Within r2SCAN+rVV10, Bi7Se11 [R-3m] is found to have a V/N of 29 Å3/atom.

Li2FeAlO4 [Pc] was studied in r2SCAN+U, where its theoretical min. direct gap equals 3.64 eV.

Measurements on SrHfO3 (Pnma) find a band gap of 6.1 eV (film, spectroscopic ellipsometry). SrHfO3 [Pnma] was studied in HSE06, where its theoretical min. direct gap equals 5.86 eV and its theoretical SOC-corrected band gap equals 5.76 eV.

Within r2SCANh, Ca7BiGa16Se16S16 [P2] is found to have a theoretical band gap Eg of 1.8 eV.

The (02-1) surface of K12Zn5GeS12 [P1] was studied in r²SCAN, where its surface energy γ equals 0.3 J/m².

CuCr2O4 [I41/amd] (start: r²SCAN+U) was studied in spin-polarised G₀W₀@r2SCAN+U (with r2SCAN+U's spin-orbit coupling added), where its lowest unoccupied d level relative to the conduction band minimum from G₀W₀ on top of r²SCAN+U including spin-orbit coupling equals 0.00 eV.

The (001) face of NbReO6 [P21] was studied in r2SCAN+rVV10, where its E_vac − E_VBM (semilocal DFT) equals 9.00 eV and its EA (semi-local DFT) equals 7.20 eV.

Within HSE06 with spin-orbit coupling where it matters, averaged at 300 K, over all directions, Be3WN4 [P-43m] is found to have a ⟨mh*⟩ (HSE06) of 0.91 m_e.